First-principles data

[SevenNet-l3i5 (machine-learned potential)] BeZnB in F-43m (remark: without LO-TO splitting): highest-frequency Γ mode without LO–TO splitting = 528 cm⁻¹
[r2SCAN+rVV10] GeZr3C3Sn in Pmm2: V/N = 18.7 A^3/atom
[HSE12] MoC in Cmcm, at 8 GPa: lowest zone-center optical phonon frequency (negative if imaginary) = 141.2 cm⁻¹
[r²SCAN] Cr2LaSi2C in P4/mmm, -1% uniaxial strain along [001]: calculated electronic band gap = 0.00 eV
[GGA-PBEsol] TaNbCuAl3 in R3m: V/N = 14.8 A^3/atom
[PET-OMAD-S (machine-learned potential)] MgTi3C in Pm-3m: V/N = 14.9 A^3/atom
[r2SCAN+D3(BJ)] Sn3Ti2S7Se3 in P3m1: lowest zone-center optical phonon frequency (negative if imaginary) = 15.00 cm⁻¹
[r²SCAN] AgCu2K3C6 in C2/m: average bond length from Cu to its 2 closest atoms = 1.832 Å, average bond length from Ag to its 2 closest atoms = 2.025 Å
[LDA] Sc2OS in R-3m: ΔHf = -2.68 eV atom⁻¹
[evGW0@PBEsol] GeSi5 in Imm2, on the lattice of SnSi5: calculated lowest direct bandgap = 1.649 eV
[GGA-PBEsol] HfSrF6 in Fm-3m: V/N = 21.3 A^3/atom; vs experiment: HfSrF6 (P21/c): volume 15.94 Å³/atom (293 K, diffraction)
[optB88-vdW] V2Cd2O7 in C2/m (remark: doubtful: it includes the strain energy of another functional's geometry): ΔHf = -2.25 eV atom⁻¹
[GFN1-xTB (tight binding)] Ga2InBP4 in R3m, +0.5% biaxial strain in the (0001) plane (remark: without LO-TO splitting): highest-frequency Γ mode without LO–TO splitting = 648 cm⁻¹
[r²SCAN] delta-WN in P-6m2, +0.75% shear strain between [0001] and [1-100]: mean distance to the closest neighbouring atom = 2.183 Å, minimum first-shell coordination distance d_min of N = 2.183 Å, longest N–neighbour distance in the first coordination sphere = 2.200 Å
[HSE] SnNiPd in P4/nmm: ΔHf = -0.44 eV atom⁻¹
[PET-OMat-S (machine-learned potential)] GaRhV6 in Pm-3: V/N = 13.7 A^3/atom
[GGA-PBEsol] AgCuAl6 in P4/mmm: bulk resistivity at room temperature = 6.7 μΩ cm
[HISS] Rh6Sm2BC in Fm-3m: density of electronic states g(E) within roughly 0.4 eV on either side of the Fermi level = 0.973 states/eV per atom, near-EF spin polarization = 91.56 %, maximum local spin moment = 5.245 μ_B
[GGA-PBEsol] Al6Sc2Y in P6/mmm: lowest zone-center optical phonon frequency (negative if imaginary) = 140.0 cm⁻¹
[PBEsol+SOC] Pt2Co in Immm: net magnetic moment μ = 0.83 Bohr magnetons per atom
[r²SCAN] ZnLaPt2Al2 in P-3m1: V/N = 19.0 A^3/atom
[r²SCAN] WAlScO6 in P-31c: average electron effective mass = 2.36 m0
[GAM] Nb2ZrN3 in P-6m2: density of electronic states g(E) within roughly 0.4 eV on either side of the Fermi level = 0.327 states/eV per atom
[PET-MAD-S 1.6 (machine-learned potential)] Al3AgMg3Ge2 in P-62m: B0 = 69 GPa
[BLYP] HfNi2Si2 in I4/mmm: density of electronic states g(E) within roughly 0.2 eV on either side of the Fermi level = 0.541 states/eV per atom
[GGA-PBEsol] AlYF6 in Fm-3m: B0 = 97 GPa
[HSE06+BSE] RbCs2NbO4 in I-42m: binding energy E_bind of the lowest momentum-direct exciton = 0.770 eV, refractive index at λ = 589 nm from the Bethe–Salpeter equation = 1.787
[GGA-PBEsol] MgLi2Br4 in Cmmm, +0.75% shear strain between [100] and [001]: lowest zone-center optical phonon frequency (negative if imaginary) = 69.78 cm⁻¹
[HISS] VNbTa2S8 in Pmm2 (remark: doubtful): net magnetic moment μ = 0.01 Bohr magnetons per atom
[r2SCAN+SOC] Nb2W5 in R-3m, +0.5% biaxial strain in the (0001) plane: density of electronic states g(E) within roughly 0.2 eV on either side of the Fermi level = 0.369 states/eV per atom, energy relative to the unstrained structure = 1.064 meV/atom, average in-plane stress (σxx + σyy)/2 (tensile > 0) = 2.129 GPa
[r²SCAN] VWSi2 in P4mm: basal-plane ρe-ph at 300 K = 15.02 μΩ cm, 300 K lattice-scattering resistivity along c = 78.79 μΩ cm, electron-phonon interaction constant lambda = 0.303, electronic MFP λe (T = 300 K) = 8.306 nm
[r²SCAN] ordered Cu2GeSe0.5S0.5Te2 in Cm: ρ = 5.791 g cm⁻³, mean distance to the closest neighbouring atom = 2.415 Å, a-axis lattice constant = 7.035 Å, unit cell dimension b = 12.33 Å, lattice parameter c = 7.035 Å, angle β between the conventional lattice vectors a and c = 106.4 deg